Calculated properties

When Mn2Co4SiSb [R-3m] is calculated with PET-OMat-S (machine-learned potential) (remark: without LO-TO splitting), the highest Γ-point phonon frequency is 314 cm⁻¹.
We ran PET-OMat-S (machine-learned potential) on Nb$_3$Mo$_3$NiAl [Pmm2, orthorhombic] (remark: without LO-TO splitting) and found that its highest Γ-point phonon frequency is 337 cm⁻¹.
Measurements on CsBr (Pm-3m) find a highest zone-centre phonon of 76.39 cm⁻¹ (measured phonon dispersion). When CsCl-type CsBr [Pm-3m, cubic] is calculated with LDA (remark: without LO-TO splitting), the highest Γ-point phonon frequency is 81 cm⁻¹.
We ran MACE-MPA-0 (machine-learned potential) on a free-standing 2D crystal of MgPbO$_2$ (remark: without LO-TO splitting) and found that its highest Γ-point phonon frequency is 535 cm⁻¹.
We ran PBEsol on RuCoNiAl [F-43m, cubic] (remark: without LO-TO splitting) and found that its highest Γ-point phonon frequency is 348 cm⁻¹.
We ran PBE on Ga2AlP2As [P3m1] (remark: without LO-TO splitting) and found that its highest Γ-point phonon frequency is 432 cm⁻¹.
We ran PET-OMat-S (machine-learned potential) on TaCrN$_2$ [P3m1, trigonal] (remark: without LO-TO splitting) and found that its highest Γ-point phonon frequency is 571 cm⁻¹.
We ran r²SCAN on In4P2AsSb [Amm2] (remark: without LO-TO splitting) and found that its highest Γ-point phonon frequency is 300 cm⁻¹.
Measurements on AlN (F-43m) find a highest zone-centre phonon of 646 cm⁻¹ (film, infrared spectroscopic ellipsometry). When AlN (+1.2% isotropic strain within the (0001) plane) is calculated with PBEsol (remark: without LO-TO splitting), the highest Γ-point phonon frequency is 703 cm⁻¹.
When TiGe [F-43m, cubic] (at the lattice parameters of PbGe) is calculated with PBEsol (remark: without LO-TO splitting), the highest Γ-point phonon frequency is 156 cm⁻¹.
When La$_3$Ni$_2$ [R-3, rhombohedral] is calculated with PET-OMat-S (machine-learned potential) (remark: without LO-TO splitting), the highest Γ-point phonon frequency is 127 cm⁻¹.
As measured, CuGaSe2 (I-42d) has a highest zone-centre phonon of 273 cm⁻¹ (chalcopyrite, single crystal, E mode, Raman). When chalcopyrite CuGaSe2 [I-42d] is calculated with PBEsol (remark: without LO-TO splitting), the highest Γ-point phonon frequency is 243 cm⁻¹.
When Si0.5Ge0.5 (diamond-type random alloy, Fd-3m) is measured, the highest zone-centre phonon is 490 cm⁻¹ (film, 300 K, Raman scattering). When SiGe [P-3m1, trigonal] is calculated with BLYP (remark: without LO-TO splitting), the highest Γ-point phonon frequency is 448 cm⁻¹.
When LiBiCl$_6$ [R-3, rhombohedral] (uniaxial ε_[0001] = +2%, ε$_⊥$ = 0) is calculated with PBEsol (remark: without LO-TO splitting), the highest Γ-point phonon frequency is 265 cm⁻¹.
As measured, unstrained SiO2 (rutile (stishovite), P42/mnm) has a highest zone-centre phonon of 967 cm⁻¹ (Raman scattering). We ran PBEsol on orthorhombic tridymite (SiO$_2$) [C222$_1$, orthorhombic] (+0.75% isotropic strain within the (001) plane) (remark: without LO-TO splitting) and found that its highest Γ-point phonon frequency is 1239 cm⁻¹.
When InGaN$_2$ [P3m1, trigonal] is calculated with PBEsol+D3(BJ) (remark: without LO-TO splitting), the highest Γ-point phonon frequency is 665 cm⁻¹.